Calculated properties

compound; space group; functional; formation energy from the elements [eV per atom]; measured
AlGe₃Pd₄Sr₂; P-4m2; r²SCAN; -0.74; -
Cl₈Li₂SnTh; P-1; r2SCAN+rVV10; -2.01; -
Mo₄Nb₃W; P4/mmm; r²SCAN; -0.11; -
C₁₄H₁₄BrF₃O₂; P-1; r2SCAN+rVV10; -0.35; -
YZn; Cmcm; r²SCAN; -0.35; YZn (Pm-3m): formation enthalpy = -89.79 kJ/mol (powder, 298 K, zinc vapour pressure by dew point)
CsF₄PdRb; Pmmm; r²SCAN; -2.38; -
ordered Ta₂.₅Nb₀.₅Mn₂; P4/mmm; r²SCAN; -0.07; -
Br₅CaCuK₂; Cmc2₁; r2SCAN+rVV10; -1.74; -
AsIn₆O₁₂; R-3; r²SCAN; -1.64; -
GeNbTi; P-62m; r²SCAN; -0.62; -
Mg5Zn12Al2; C2/m; r²SCAN; -0.02; -
AuBPt₃; C2/m; r²SCAN; -0.21; -